DFT results

Calculations on barium metastannate in Imma, orthorhombic (started as Imma) with PBE0@PBE yield a calculated electronic band gap of 3.3 eV. Measurements on BaSnO3 (cubic perovskite, Pm-3m) find a band gap of 3.17 eV (single crystal, 5 K, optical absorption).
With GGA-PBE, we obtain for ordered WGe₀.₂Si₁.₈ in Fmm2, orthorhombic (-2.4% uniaxial strain along [010]) a calculated electronic band gap of 0.0 eV.
Calculations on w-BN in P63mc (+1.5% biaxial strain in the (0001) plane) with GGA-PBE yield a calculated electronic band gap of 5.3 eV. In the lab, unstrained BN (phase not stated) shows a band gap of 6.4 eV (300 K, indirect).
With r2SCAN0, we obtain for BiSbSeTe₂ in Cm, monoclinic (-1% biaxial strain in the (001) plane) a calculated electronic band gap of 1.1 eV.